| compound | space group | case | theory | remark | result | experiment |
|---|---|---|---|---|---|---|
| TiNbMoSi6 | P2 | +1.5% biaxial strain in the (001) plane | DFT-PBEsol | - | volume 14 Å³ per atom | - |
| α-Ta2C | - | - | AM05 | - | density of states within about 0.2 eV of the Fermi level 0.234 states/eV per atom; mean Fermi velocity 4.398 10⁵ m/s | - |
| Ga6N5P | P3m1 | - | PET-OMat-S (machine-learned potential) | - | shear modulus (Hill average) 81.93 GPa; Young's modulus (Hill average) 204.4 GPa; elastic constant C11 241.0 GPa; elastic constant C12 81.38 GPa; elastic constant C13 69.18 GPa; elastic constant C33 297.2 GPa | - |
| In6Se7 | P21/m | +1.6% uniaxial strain along [010], other dimensions held | DFT-r2SCAN | - | calculated band gap 0.2 eV | unstrained In6Se7 (monoclinic, In6Te7 type, P21/m): band gap 0.34 eV (indirect) |
| tetragonal NbKO3 | - | -1.5% strain applied along the [110] axis | PET-OMAD-S (machine-learned potential) | - | energy relative to the unstrained cell 2.205 meV/atom; uniaxial stress, positive in tension -3.637 GPa | - |
| Mn2SeO5 | No. 12 | - | PBE+U | - | lattice constant a 10.17 Å; lattice constant b 6.758 Å; lattice constant c 8.221 Å; β of the conventional cell 119.7 ° | - |
| Ge13C3 | No. 8 | - | DFT-PBE | - | mean distance from the C site to its 4 nearest neighbours 2.175 Å | - |
| Sn2Bi2Se5 | Cm | - | DFT-r2SCAN | - | density 6.450 g/cm³; mean distance to the nearest neighbour 2.806 Å; lattice constant a 13.45 Å; lattice constant b 5.936 Å; lattice constant c 9.481 Å; β of the conventional cell 134.4 ° | Sn2Bi2Se5 (orthorhombic): density 6.7046 g/cm³ (calculated from X-ray cell) |
| NaAsSeTe | R3m | - | DFT-PBEsol | - | bulk modulus 39 GPa | - |
| zinc-blende AlAs | F-43m | - | DFT (LDA) | - | calculated smallest direct gap 1.930 eV | smallest direct gap 3.02 eV (at room temperature) |
| Ga2AsSb | No. 156 | - | PBE+D3 | - | volume 26 Å³ per atom | - |
| GeS | No. 63 | - | DFT-PBE | doubtful | calculated smallest direct gap 0.902 eV | GeS (Pnma): smallest direct gap 1.6 eV (single crystal, room-temperature absorption) |
| WNbCN | No. 51 | (001) biaxial strain, ε = -1.5% | DFT-r2SCAN | - | volume 10 Å³ per atom | - |
| NbWMo2Te8 | P-6m2 | - | rVV10 | - | volume 27 Å³ per atom | - |
| SiGe | No. 11 | (001) biaxial strain, ε = +1% | DFT-r2SCAN | - | hole mass (harmonic mean over directions) 0.153 m_e; energy relative to the unstrained cell 2.608 meV/atom; mean in-plane stress, positive in tension 1.929 GPa | - |
| Ni4GeSi3 | No. 146 | - | DFT (LDA) | - | formation energy -0.4 eV per atom | - |
| Ge9Si | R3m | - | DFT-PBE | - | lowest optical phonon at the zone centre (negative if imaginary) 44.92 cm⁻¹ | - |
| SnMg14Sb | No. 38 | (001) biaxial strain, ε = -2.4% | DFT-PBEsol | doubtful | energy relative to the unstrained cell 7.985 meV/atom | - |
| ZrGeSiO6 | No. 3 | - | DFT-PBEsol | - | formation energy -2.6 eV per atom | - |
| Zr8Si7Ge | No. 12 | - | PET-MAD-S 1.6 (machine-learned potential) | - | volume 19 Å³ per atom | - |
| NiAs-type AlP | P63/mmc | +1% biaxial strain in the (0001) plane | PET-OMat-S (machine-learned potential) | without LO-TO splitting | highest zone-center phonon frequency 399 cm⁻¹ | - |
| SnSSe | No. 160 | - | RPBE | doubtful: it includes the strain energy of another functional's geometry | formation energy 0.0 eV per atom | - |
| GeSi2 | P-3m1 | +1.2% uniaxial strain along [1-100] | GW (G₀W₀@PBE) | - | calculated smallest direct gap 1.614 eV | - |
| Co6Gd6AsP16 | No. 217 | - | PBE+U | - | net magnetic moment 1.5 μB per atom | - |